First-principles data

When Ti4Zn2O [Fd-3m] is calculated with r2SCAN+DMFT at 600 K with a fixed double counting, paramagnetic, the paramagnet's gap by DMFT is 0.0 eV, the mass enhancement by DMFT is 1.21, the instantaneous local moment by DMFT is 1.692 μB and the lasting local moment by DMFT is 0.17 μB.

We ran PBEsol+DMFT at 600 K with a fixed double counting, paramagnetic on cobalt distannide (CoSn₂) [I4/mcm, #140] and found that its paramagnet's gap by DMFT is 0.0 eV, its mass enhancement by DMFT is 1.38, its electronic heat capacity coefficient γ by DMFT, per formula unit is 5.1 mJ/(mol K²), its largest instantaneous local moment along one axis by DMFT is 1.40 μB and its paramagnet's largest lasting local moment along one axis by DMFT is 0.18 μB.

We ran PBEsol+DMFT at 600 K with a fixed double counting, paramagnetic on In1 Mo1 Zr2 [P4/mmm, #123] and found that its paramagnet's gap by DMFT is 0.0 eV, its mass enhancement by DMFT is 1.04, its electronic heat capacity coefficient γ by DMFT, per formula unit is 6.1 mJ/(mol K²), its instantaneous local moment by DMFT is 1.7 μB and its lasting local moment by DMFT is 0.09 μB.

When B4 Mo3 Ti3 [Amm2, #38] is calculated with r2SCAN+DMFT at 600 K with a fixed double counting, paramagnetic, the paramagnet's gap by DMFT is 0.0 eV, the mass enhancement by DMFT is 1.10, the electronic heat capacity coefficient γ by DMFT, per formula unit is 8.6 mJ/(mol K²), the instantaneous local moment by DMFT is 1.704 μB and the lasting local moment by DMFT is 0.10 μB.

When Co8 Fe3 Ga4 Sc1 [R3̄m, #166] is calculated with r2SCAN+DMFT at 600 K with a fixed double counting, paramagnetic, the paramagnet's gap by DMFT is 0.0 eV, the largest instantaneous local moment along one axis by DMFT is 2.83 μB and the paramagnet's largest lasting local moment along one axis by DMFT is 2.63 μB.

We ran r2SCAN+DMFT at 600 K with a fixed double counting, paramagnetic on Sb1 Ti6 Tl1 [Amm2, #38] (double counting: fixed, bands: r2scan, kelvin: 600) and found that its paramagnet's gap by DMFT is 0.0 eV, its mass enhancement by DMFT is 1.28, its electronic heat capacity coefficient γ by DMFT, per formula unit is 19.8 mJ/(mol K²), its paramagnet's largest lasting local moment along one axis by DMFT is 0.29 μB and its largest instantaneous local moment along one axis by DMFT is 1.66 μB.

When VNiAs [Pnma] is calculated with PBEsol+DMFT at 600 K with a fixed double counting, paramagnetic, the paramagnet's gap by DMFT is 0.0 eV, the mass enhancement by DMFT is 1.85, the electronic heat capacity coefficient γ by DMFT, per formula unit is 10.1 mJ/(mol K²), the instantaneous local moment by DMFT is 2.162 μB and the lasting local moment by DMFT is 0.93 μB.

We ran PBEsol+DMFT at 600 K with a fixed double counting, paramagnetic on Zr2V2C3 [C2/m] (double counting: fixed, bands: pbesol, kelvin: 600) and found that its paramagnet's gap by DMFT is 0.0 eV, its mass enhancement by DMFT is 1.13, its electronic heat capacity coefficient γ by DMFT, per formula unit is 8.3 mJ/(mol K²), its paramagnet's largest lasting local moment along one axis by DMFT is 0.09 μB and its largest instantaneous local moment along one axis by DMFT is 1.74 μB.

We ran r2SCAN+DMFT at 600 K with U = 4 eV and a fixed double counting, paramagnetic on Zr3Fe4Sn4 [Pnma] (u: 4.0, double counting: fixed, bands: r2scan, kelvin: 600) and found that its paramagnet's gap by DMFT is 0.0 eV, its paramagnet's largest lasting local moment along one axis by DMFT is 1.97 μB and its largest instantaneous local moment along one axis by DMFT is 2.40 μB.

We ran r2SCAN+DMFT at 600 K with a fixed double counting, paramagnetic on Co6 Ge1 Mn5 [Immm, #71] (double counting: fixed, kelvin: 600) and found that its paramagnet's gap by DMFT is 0.0 eV, its paramagnet's largest lasting local moment along one axis by DMFT is 3.25 μB and its largest instantaneous local moment along one axis by DMFT is 3.48 μB.

We ran r2SCAN+DMFT at 600 K with a fixed double counting, paramagnetic on Au1 Ni4 Sc1 [F4̄3m, #216] and found that its paramagnet's gap by DMFT is 0.0 eV, its mass enhancement by DMFT is 1.48, its electronic heat capacity coefficient γ by DMFT, per formula unit is 15.2 mJ/(mol K²), its largest instantaneous local moment along one axis by DMFT is 0.98 μB and its paramagnet's largest lasting local moment along one axis by DMFT is 0.12 μB.

When B2 Mn5 Si1 [I4/mcm, #140] (u: 6.7, double counting: fixed, bands: r2scan, kelvin: 600) is calculated with r2SCAN+DMFT at 600 K with U = 6.7 eV and a fixed double counting, paramagnetic, the paramagnet's gap by DMFT is 0.0 eV, the paramagnet's largest lasting local moment along one axis by DMFT is 1.32 μB and the largest instantaneous local moment along one axis by DMFT is 2.26 μB. In the lab, B2 Mn5 Si1 (I4/mcm) shows a band gap of 0 eV (metallic, no gap).